First-principles data

* orthorhombic InGaSe3 in Cmc2_1: DFT (LDA) theoretical band-gap energy 0.8 eV
* double perovskite Sr2YSbO6: SG4 theoretical band-gap energy 4.0 eV
* CaIn2Ir4Ge4, (001) surface slab, film thickness ~13 Å, plane indexed on the ordered lattice: DFT-HSE06 theoretical band-gap energy 0.0 eV
* tetragonal Fe2TlSe2 in I4/mmm, (1 0 0)-oriented surface, 7.2 Å thick: DFT-HSE06 theoretical band-gap energy 0.0 eV
* PdIn2 in Fddd, (010) surface, 12.3 Å film: DFT-PBEsol theoretical band-gap energy 0.0 eV
* rhombohedral LaNiSi2 in R-3m, (11-20)-oriented surface, 7.8 Å thick: DFT-r2SCAN theoretical band-gap energy 0.0 eV
* Zr2AuB2 in Cmmm, (110) surface, 12.2 Å film: DFT-HSE06 theoretical band-gap energy 0.0 eV
* monoclinic ScNbO4 (scandium orthoniobate) in C2/c, (0 1 0)-oriented surface, 15.7 Å thick: HISS (remark: doubtful: the cells may differ in a second way, such as a distortion that only some of them made, so their differences needn't come from the stated change) theoretical band-gap energy 5.7 eV [experiment: ScNbO4 (P2/c): optical gap 4.8 eV (from a fit with excitons, not a Tauc plot, at room temperature, by diffuse reflectance, on a powder)]